Ta2WAl (space group P4/mmm) by HSE06 (remark: doubtful: it includes the strain energy of another functional's geometry) -> energy of formation -0.18 eV per atom
rocksaline MgMoN2, +3% biaxial strain parallel to (0001) by r2SCAN -> volume 10.1 Å³ per atom [experimental value: unstrained MgMoN2 (P63/mmc): volume 9.68 Å³/atom (298 K, diffraction)]
Rh4Co (space group I4/m) by MACE-MPA-0 (machine-learned potential) -> energy of formation 0.04 eV per atom
Ca2P (space group Pnnm) by PBEsol -> density 1.976 g/cm³, mean distance to the nearest neighbour 2.824 Å, lattice constant a 6.686 Å, lattice constant b 6.701 Å, lattice constant c 4.169 Å, mean distance from the Ca site to its 3 nearest neighbours 2.825 Å
GdSc4 (space group I4/mmm) by PBEsol (remark: not the ground state) -> density of states within about 0.2 eV of the Fermi level 1.789 states/eV per atom, spin polarisation near the Fermi level -4.41 %, shear modulus (Hill average) 23.49 GPa, Young's modulus (Hill average) 60.90 GPa, elastic constant C11 90.84 GPa, elastic constant C12 16.85 GPa
KRbLaBiSe4 (space group P2/m) by vdW-DF3-opt1 -> energy of mixing from Rb2LaBiSe4 and K2LaBiSe4 in the P2/m structure 6.318 meV/atom
Mg2ScGe (space group P4/mmm) by PBEsol -> elastic Debye temperature 455.2 K
LiSnGaF6 (space group P312) by r2SCAN -> energy of formation -2.79 eV per atom
SrIr3B2 (space group P6/mmm) by PET-OMat-S (machine-learned potential) (remark: without LO-TO splitting) -> top optical phonon 638 cm⁻¹
Hf2ZrNbN4 (space group P3m1) by PBEsol -> bulk modulus 288 GPa
ScInCdAl (space group Pmmm) by PET-MAD-S 1.6 (machine-learned potential) -> shear modulus (Hill average) 38.46 GPa, Young's modulus (Hill average) 97.60 GPa, Poisson's ratio (Hill average) 0.269, longitudinal speed of sound in a polycrystal 4.464 km/s, transverse speed of sound in a polycrystal 2.510 km/s, elastic Debye temperature 304.6 K
KCdBiCl6 (space group P312) by r2SCAN (remark: doubtful) -> hole mass (harmonic mean over directions) 5.794 m_e
Ag3NbSe3Te (space group R3m) by WC -> volume 28.9 Å³ per atom
Rb3KO2 (space group P-4m2) by SCAN -> energy of formation -1.13 eV per atom
gallium orthoarsenate (space group I4_1/amd) by r2SCAN -> lattice constant a 6.312 Å, lattice constant c 6.232 Å, density 5.580 g/cm³, mean distance to the nearest neighbour 1.733 Å, mean distance from Ga to its 4 nearest neighbours 1.960 Å [experimental value: GaAsO4 (hexagonal, P3121): density 4.2 g/cm³]
Zn2SeS (space group Cm) by PBEsol+D3 -> energy of mixing from ZnS and ZnSe in the P63mc structure 3.547 meV/atom
NbWSiC3 (space group P3m1) by r2SCAN -> volume 12.4 Å³ per atom
CsPb2F5 (space group I4/mmm) by PET-MAD-S 1.6+D3(BJ) (machine-learned potential) -> energy of formation -2.68 eV per atom
SrCaAuAs (space group F-43m) by BEEF-vdW -> mean electron mass 0.16 electron masses
Pt3Ge2 (space group P-3m1), cell parameters taken from Rh3Ge2 by PBEsol -> mean distance to the nearest neighbour 2.455 Å, mean distance from the Pt site to its first shell of neighbours 2.729 Å
TaNbSi2As2 (space group P4mm) by PBEsol -> resistivity at 300 K 41.9 μΩ cm
CsBrF2 (space group R-3m), +1.5% biaxial strain parallel to (0001), zero out-of-plane strain by PBEsol -> theoretical band gap 3.09 eV
Li3Sc3Ag3Al2Ga (space group Imm2), +1% biaxial strain parallel to (001), zero out-of-plane strain by LDA -> theoretical band gap 0.00 eV
Zr4Si7Ge (space group Cm) by PBEsol -> theoretical band gap 0.00 eV
YInGaAlN4 (space group Pm) by optPBE-vdW -> energy of formation -0.85 eV per atom
Hg4O2TeS (space group Cm) by LDA -> theoretical band gap 0.00 eV
BaAg2S2 (space group I4/mmm) by HSE06 -> theoretical smallest direct gap 1.997 eV
Fe3Ir4Ga (space group P4/mmm) by HSE06 -> density of states within about 0.2 eV of the Fermi level 0.232 states/eV per atom, spin polarisation near the Fermi level -47.44 %, largest spin moment on one atom 3.705 μB
CaMg5P4 (space group P-3m1) by vdW-DF3-opt2 -> energy of formation -0.86 eV per atom
La2Ag3Si (space group Pmm2) by r2SCAN (remark: doubtful: it relaxed to a cell whose proportions differ from the given one's by over 8%) -> volume 24.7 Å³ per atom
InGa2P3 (space group C222_1) by PET-OMat-S (machine-learned potential) -> mean lattice thermal conductivity at 300 K 35.19 W/(m K), mean lattice thermal conductivity at 300 K with a single isotope of each element 36.17 W/(m K)
indium sesquioxide (space group C2/m) by PBEsol (remark: without LO-TO splitting) -> top optical phonon 625 cm⁻¹ [experimental value: In2O3 (cubic bixbyite, Ia-3): highest zone-centre phonon 628 cm⁻¹ (powder, 300 K, Raman scattering)]